When sodium cobalt chloride (NaCoCl3) (Cmcm) ((001) plane strained biaxially by -0.8%) is calculated with MACE-MPA-0 (machine-learned potential), the volume is 20 Å³/atom.
We ran GFN1-xTB (tight binding) on a two-dimensional crystal of AlB3N2P2 (ε_biax = +1.5% in plane) and found that its energy relative to the unstrained cell is 5.014 meV/atom and its mean in-plane stress, positive in tension is 2.582 N/m.
We ran PBE on KLiTaNbO6 (R3) and found that its energy of formation is -2.6 eV/atom.
We ran PET-OMAD-S (machine-learned potential) on Ag3AsSe3 (R3c) and found that its volume is 22 Å³/atom. In the lab, Ag3AsSe3 (R3c) shows a volume of 23.06 Å³/atom (diffraction).
When lead titanium oxide (PbTiO3) (R3m) is calculated with PBE, the lowest optical phonon at the zone centre (negative if imaginary) is 60.65 cm⁻¹, the mean electronic relative permittivity is 7.185, the long-wavelength refractive index (mean over directions) is 2.680 and the birefringence (extraordinary less ordinary index) is -0.206. Experiment gives PbTiO3 (P4mm) an electronic permittivity of 6.25 and a refractive index of 2.668 (ceramic, at 633 nm, 300 K, ellipsometry).
When copper tantalum niobium oxide (Cu2TaNbO6) (R3) is calculated with PBE, the mean electron mass is 0.57 m_e.
When hafnium zirconium titanium oxide (Hf2ZrTiO8) (I-42m) (+3% biaxial (001) strain at constant perpendicular cell length) is calculated with revPBE, the computed smallest direct gap is 3.219 eV.
When SrLuAl4Ge4 (P2/m) is calculated with PET-MAD-S 1.6 (machine-learned potential), the bulk modulus is 66 GPa.
We ran PBE0@PBE on SnSiO4 (Cmmm) (+1% biaxial (001) strain at constant perpendicular cell length) and found that its computed band gap is 4.5 eV.
When Bi (Fm-3m) is calculated with PBEsol+SOC (remark: doubtful), the density of states within about 0.2 eV of the Fermi level is 0.651 states/eV per atom.
We ran PBEsol on cuprite (Cu2O) (uniaxial strain ε = +1.5% along [111]) and found that its lowest optical phonon at the zone centre (negative if imaginary) is 60.47 cm⁻¹.
We ran PET-MAD-S 1.6 (machine-learned potential) on InGaAsSb (Pmm2) (+2.4% biaxial strain in the (100) plane, other dimensions held) and found that its energy relative to the unstrained cell is 12.25 meV/atom and its mean in-plane stress, positive in tension is 2.726 GPa.
When SnGe3Si2N8 (Pm) ((001) plane strained biaxially by +1.5%) is calculated with PET-OMat-S (machine-learned potential), the volume is 13 Å³/atom.
We ran PBE on GeC (Pm) (+1% [100] uniaxial strain, lateral dimensions fixed) and found that its computed band gap is 0.0 eV.
When intermetallic MnCo (P4/mmm) ((110) plane strained biaxially by -3%) is calculated with PBE, the net moment is 0.5 μB/atom.
We ran PBE on Al8As5Sb3 (Cm) and found that its energy of formation is -0.3 eV/atom.
When SrCO3 (Pnma) is calculated with SevenNet-l3i5 (machine-learned potential), the energy of formation is -2.3 eV/atom. In the lab, it shows a formation enthalpy of -1220.1 kJ/mol (298 K).
We ran MACE-MPA-0 (machine-learned potential) on intermetallic IrCo5 (Cmmm) (uniaxial strain ε = -2% along [100]) and found that its energy relative to the unstrained cell is 3.103 meV/atom and its uniaxial stress, positive in tension is -4.088 GPa.
When Zr3Se2S4 (P-1) ((001) plane strained biaxially by -0.5%) is calculated with HSE06@PBE, the computed smallest direct gap is 2.115 eV.
When CoNi7Si3Ge (Pm) is calculated with PET-OMat-S (machine-learned potential), the volume is 11 Å³/atom.
When cubic perovskite KCdF3 (pressurized to 6 GPa) is calculated with PBEsol, the computed band gap is 2.9 eV.
When MgZnSSe (P3m1) is calculated with r²SCAN, the lowest optical phonon at the zone centre (negative if imaginary) is 72.23 cm⁻¹.
We ran PBEsol on intermetallic Ni2InBi (Pmm2) (pressurized to 4 GPa) and found that its lattice constant a is 3.546 Å, its lattice constant b is 3.547 Å, its lattice constant c is 5.318 Å, its density is 10.95 g/cm³ and its mean distance to the nearest neighbour is 2.519 Å.
We ran PBE+D3(BJ) on zirconium vanadium tin selenide (Zr2VSnSe8) (P-3m1) and found that its density is 5.846 g/cm³, its mean distance to the nearest neighbour is 2.649 Å, its lattice constant a is 3.692 Å, its lattice constant c is 23.67 Å and its mean distance from the Zr site to its 6 nearest neighbours is 2.678 Å.